Calculated properties

At the DD-r²SCANH level, Au2 Li1 Na1 Pb2 Te4 (space group P2) shows a calculated bandgap of 1.60 eV.
At the GFN1-xTB (tight binding) level, ordered GaP₀.₂As₀.₈ (space group I4̄m2) shows a V/N of 23.7 Å³ per atom.
According to PBEsol, Al1 Ga1 N1 P1 (space group Pmc2₁) has a ΔEf of -0.61 eV atom⁻¹.
According to LAK, C1 Hf2 N3 Ti2 (space group Pmm2) has a DOS within ~0.2 eV of EF of 0.355 states/eV per atom.
At the HSE06 level, O2 Pb1 V1 (space group R3̄m) (+3% [11̄00] uniaxial strain, lateral dimensions fixed) shows a net spin moment of 0.49 μ_B/atom.
According to r²SCAN+SOC, Cs1 P1 S1 Se2 (space group Immm) has a V/N of 34.0 Å³ per atom.
According to r2SCAN, Ba3 Bi1 Ca3 H3 Sb2 (space group R32) has a hole eff. mass (directional harmonic avg.) of 0.878 m_e, a maximum zone-centre phonon frequency ω_max of the modelled cell of 780.1 cm^-1 and an energy of mixing ΔE_mix (reference states: BaCaBiH and BaCaSbH, both in space group P6̄m2) of 0.459 meV per atom.
According to r2SCAN, Co1 Pd2 Pt2 (space group I4mm) (at the lattice parameters of CoPt₂Ni₂) (remark: doubtful) has a lowest optical-branch frequency at the BZ center (negative for an imaginary mode) of 100.1 cm^-1.
According to r2SCAN, Ta5 V1 (space group Cmmm) has a DOS within ~0.2 eV of EF of 1.379 states/eV per atom, a direction-averaged ωp of 7.135 eV and a ⟨ρλ⟩ (orientational average) of 5.146 10⁻¹⁶ Ω m².
According to rev-vdW-DF2, SrZn2P2 (space group P-3m1) has an effective mass of electrons of 0.15 m_e.
According to r²SCANh, Cd4 S5 Se3 Zn4 (space group P3m1) has a calculated lowest direct bandgap of 1.667 eV.
According to HSE06, Cl2 I2 Pb1 Tl2 (space group Cm) (remark: doubtful) has a hole eff. mass (directional harmonic avg.) of 2.271 m_e.
According to r2SCAN, Pb3 Se4 Sn2 Te1 (space group R3m) (remark: doubtful) has an average nearest-neighbor distance of 3.064 Å.
According to PBEsol, KCe2FeO6 (space group R-3) has a bulk modulus B0 of 65 GPa.
According to r2SCAN, Al3 Co2 Pt1 (space group P4/mmm) has a lowest optical-branch frequency at the BZ center (negative for an imaginary mode) of 79.43 cm^-1.
At the HSE06 level, Au1 Br3 Na4 (space group Cmmm) shows a calculated bandgap of 2.94 eV.
According to HSE12s, dititanium oxide (space group Pnnm) has a DOS within ~0.2 eV of EF of 0.234 states/eV per atom.
According to rVV10, Au2 Si1 Te3 (space group Cmc2₁) (remark: without LO-TO splitting) has a highest phonon wavenumber at q = 0 (without LO–TO splitting) of 346 cm^-1.
According to MACE-MPA-0 (machine-learned potential), Ga1 N1 Sr1 (space group P4/nmm) has a lowest optical-branch frequency at the BZ center (negative for an imaginary mode) of 65.54 cm^-1.
At the r2SCAN level, As1 Ba1 F1 Zn1 (space group P4/nmm) (at the lattice parameters of SrZnAsF) shows an average nearest-neighbor distance of 2.539 Å and a mean bond length between the Ba site and its 4 nearest neighbours of 2.558 Å.
According to r2SCAN, P2 Ru2 Y1 (space group I4/mmm) has a V/N of 15.6 Å³ per atom.
At the PBEsol level, ordered MgSe₀.₅Te₀.₅ (space group R3m) ((0001) plane strained biaxially by -2.4%) (remark: without LO-TO splitting) shows a highest phonon wavenumber at q = 0 (without LO–TO splitting) of 307 cm^-1.
According to HSE06, TiVO4 (space group Pnc2) has a largest on-site spin moment of 0.864 μ_B.
At the WC level, delafossite copper indium oxide ([0001]–[11̄00] shear strain: +2.4%) shows a lowest optical-branch frequency at the BZ center (negative for an imaginary mode) of 116.3 cm^-1.
At the PBEsol level, Bi1 Ca2 La1 O6 (space group R3̄) (remark: doubtful) shows a hole eff. mass (directional harmonic avg.) of 2.777 m_e.
At the PBEsol level, Ag2InBS4 (space group I-4) (+2% biaxial strain in the (001) plane) shows a V/N of 19.8 Å³ per atom.
At the r2SCAN level, Cu1 La2 Li1 O2 Te2 (space group P4̄m2) (remark: doubtful: two programs disagree under PBEsol) shows a birefringence (ne − no) of -0.119.
At the r2SCAN level, Ca1 Cu1 Sc1 Te3 (space group P2₁/m) (at the lattice parameters of SrScCuTe₃) shows an average nearest-neighbor distance of 2.862 Å and a mean bond length between the Ca site and its 10 nearest neighbours of 3.458 Å.
At the r2SCAN level, Al3Ga2Sb2As3 (space group Cm) (+1% biaxial strain in the (001) plane, other dimensions held) (remark: without LO-TO splitting) shows a highest phonon wavenumber at q = 0 (without LO–TO splitting) of 346 cm^-1.
According to PET-MAD-S 1.6 (machine-learned potential), Br1 Cl1 Fr2 I4 K4 (space group Cm) has a bulk modulus B0 of 11 GPa.
According to BEEF-vdW, 1T-niobium ditelluride has a V/N of 28.3 Å³ per atom. Measurements on NbTe2 (C2/m) find a volume of 26.20 Å³/atom (diffraction).
According to PBEsol, F8 Hg3 Sr1 (space group Pm3̄m) has a Voigt–Reuss–Hill shear modulus of 15.98 GPa, a VRH Young's modulus of 45.38 GPa, a maximum zone-centre phonon frequency ω_max of the modelled cell of 357.2 cm^-1, a Hill-averaged Poisson ratio of 0.420, a polycrystalline P-wave velocity of 3.815 km s⁻¹ and a shear sound speed (polycrystalline) of 1.419 km s⁻¹.